Er2SbO2 (I4/mmm): theory against experiment

Lattice constant c: experiment: 13.007 Å (single crystal, 293 K, single-crystal X-ray diffraction) | calculated: PBEsol 13.52 Å
Lattice constant a: experiment: 3.815 Å (single crystal, 293 K, single-crystal X-ray diffraction) | calculated: PBEsol 3.753 Å